Experimentally, AlLaO3 (Pm-3m) has a volume of 11.08 Å³/atom (diffraction). SevenNet-l3i5 (machine-learned potential) predicts that cubic AlLaO₃ has a mean atomic volume of 11.1 Å3/atom.
DFT-LDA predicts that trigonal B₂GaInP₂Sb₂ [P3m1, #156] (3 + 3 superlattice) has a ρ_calc of 5.365 g cm⁻³, an average nearest-neighbour interatomic distance of 2.160 Å, a cell parameter a of 3.782 Å, a unit-cell parameter c of 38.36 Å, a mean interatomic distance between gallium and its 4 nearest neighbouring atoms of 2.409 Å and a mean interatomic distance between indium and its 4 nearest neighbouring atoms of 2.528 Å.
DFT (PBEsol) gives orthorhombic BNi [Pnma, #62] a density of states within about 0.4 eV of the Fermi energy of 0.410 states/eV per atom.
r2SCAN meta-GGA gives a sheet of ordered InTe₀.₅Se₀.₅ (two layers, parallel, Se over a hollow) (remark: doubtful) a valence band maximum below the vacuum level of 5.29 eV.
PET-OMat-S (machine-learned potential) gives orthorhombic CoMnNi₂Pd₂Pt₂ [Pmmm, #47] (2 + 2 superlattice) a formation energy from the elements of -0.14 eV/atom.
DFT (PBEsol) gives tetragonal CoFeNi [I4mm, #107] a mean atomic volume of 10.6 Å3/atom.
DFT (PBEsol) gives orthorhombic B₄CoFe₂Ni [Pmm2, #25] (1 + 1 superlattice) a mean interatomic distance between nickel and its 7 nearest neighbouring atoms of 2.121 Å.
DFT (PBEsol) predicts that monoclinic CuFe₂Ni₄Pt [P2/m, #10] (1 + 1 superlattice) has a density of states within about 0.4 eV of the Fermi energy of 1.074 states/eV per atom, a spin polarization around the Fermi energy of -60.75 % and a maximum local spin moment of 2.780 μB.
rev-vdW-DF2 predicts that a sheet of S₂Ta has a work function of 6.10 eV.
PET-MAD-S 1.6 (machine-learned potential) gives MgNb3 [Pm-3n] a mean atomic volume of 18.6 Å3/atom.
r2SCAN meta-GGA predicts that orthorhombic AgAuCuIn [Pmm2, #25] (2 + 2 superlattice) has a mean atomic volume of 17.2 Å3/atom.
DFT (PBEsol) predicts that ZrHf2PdSi4 [Pm] has a formation energy from the elements of -0.69 eV/atom.
HSE06 hybrid DFT gives a sheet of CdF₂ a theoretical lowest direct bandgap of 5.895 eV.
HSEsol predicts that a sheet of PtSe₂ (two layers, parallel, Se over a deeper Se) has a theoretical lowest direct bandgap of 1.276 eV.
PW91 predicts that trigonal C₂Ge₂NbSiSn₂ [P3m1, #156] (1 + 1 superlattice) has a density of states within about 0.4 eV of the Fermi energy of 0.507 states/eV per atom.
Experiment gives AgGaTe2 (I-42d) a formation enthalpy of -140.2 kJ/mol. DFT-LDA predicts that trigonal AgGaTe₂ [P3m1, #156] has a formation energy from the elements of -0.11 eV/atom.
When PdCl2 (phase not stated) is measured, the density is 4 g/cm³ (291 K). rev-vdW-DF2 predicts that PdCl2 [R-3m] has a ρ_calc of 4.724 g cm⁻³, an average nearest-neighbour interatomic distance of 2.521 Å, a cell parameter a of 3.660 Å, a unit-cell parameter c of 16.12 Å and a mean interatomic distance between chlorine and its 3 nearest neighbouring atoms of 2.521 Å.
PET-MAD-S 1.6 (machine-learned potential) gives hexagonal N₂WZr [P6̄m2, #187] a formation energy from the elements of -0.86 eV/atom.
DFT (PBE) predicts that tetragonal S₂SeTeZn₄ [P4̄m2, #115] (2 + 2 superlattice) has a ρ_calc of 4.761 g cm⁻³, an average nearest-neighbour interatomic distance of 2.436 Å, a cell parameter a of 4.041 Å, a unit-cell parameter c of 22.73 Å, a mean interatomic distance between selenium and its 4 nearest neighbouring atoms of 2.478 Å and a mean interatomic distance between tellurium and its 4 nearest neighbouring atoms of 2.615 Å.
DFT-LDA gives trigonal S₂SeSnTeTi [P3m1, #156] (2 + 2 superlattice) (remark: doubtful: it includes the strain energy of another functional's geometry) a formation energy from the elements of -0.82 eV/atom.
DFT (PBEsol) predicts that orthorhombic Cd₂Hg₂SSeTe₂ [Pmm2, #25] (1 + 1 superlattice) has a ρ_calc of 6.753 g cm⁻³, an average nearest-neighbour interatomic distance of 2.649 Å, a cell parameter a of 4.427 Å, a b-axis lattice constant of 8.868 Å, a unit-cell parameter c of 6.215 Å and a mean interatomic distance between sulfur and its 4 nearest neighbouring atoms of 2.580 Å.
DFT (PBEsol) gives MgCdSe2 [I-42d] a cell parameter a of 6.001 Å, a unit-cell parameter c of 12.06 Å, a ρ_calc of 4.507 g cm⁻³, an average nearest-neighbour interatomic distance of 2.585 Å and a mean interatomic distance between selenium and its 4 nearest neighbouring atoms of 2.603 Å.
DFT (PBEsol) predicts that orthorhombic As₂Nb₂P₂TaV [Pmn2₁, #31] (2 + 2 superlattice) has a theoretical bandgap energy of 0.00 eV.
MACE-MPA-0 (machine-learned potential) predicts that MgCdO2 [Cm] has a G_Hill of 28.48 GPa, an E_VRH of 77.59 GPa, a maximum phonon frequency at Γ (simulation cell) of 506.6 cm^-1, a ν_VRH of 0.362, a polycrystalline longitudinal sound velocity of 5.212 km/s and a v_t (polycrystal) of 2.422 km/s.
DFT-LDA gives a sheet of GaSb (two layers, parallel, Sb over Sb) a theoretical bandgap energy of 0.00 eV.
PET-OMAD-S (machine-learned potential) gives MnP-type PdGe [Pnma] a formation energy from the elements of -0.52 eV/atom.
r2SCAN+D3(BJ) predicts that a sheet of Sb₂Se₂Te (two layers, turned 180°, Se over Se) has a valence band maximum below the vacuum level of 5.49 eV.
DFT (PBE) gives orthorhombic CdMgS₂Se₂Zn₂ [Cmm2, #35] (1 + 1 superlattice) a ρ_calc of 4.230 g cm⁻³, an average nearest-neighbour interatomic distance of 2.449 Å, a cell parameter a of 8.081 Å, a b-axis lattice constant of 8.166 Å, a unit-cell parameter c of 5.825 Å and a mean interatomic distance between selenium and its 4 nearest neighbouring atoms of 2.545 Å.
When HfO2 (phase not stated) is measured, the static permittivity is 25 (298 K). DFT-LDA gives anatase HfO₂ a static dielectric constant ε_0 of 12.4.
MACE-MPA-0 (machine-learned potential) predicts that trigonal AlAsNSb [P3m1, #156] has an incompressibility of 70 GPa.
PBE+D3(BJ) predicts that a sheet of Se₂SnZn (two layers, turned 180°, Se over Se) has a cell parameter a of 3.991 Å, an average nearest-neighbour interatomic distance of 2.562 Å, a geometric thickness (center to center of the outermost atoms) of 13.42 Å and a centre-to-centre interlayer spacing of 8.525 Å.
PBEsol+D3(BJ) gives tetragonal ordered Al₀.₅Ga₀.₅P [P4̄m2, #115] (4 + 4 superlattice) a mean atomic volume of 20.1 Å3/atom.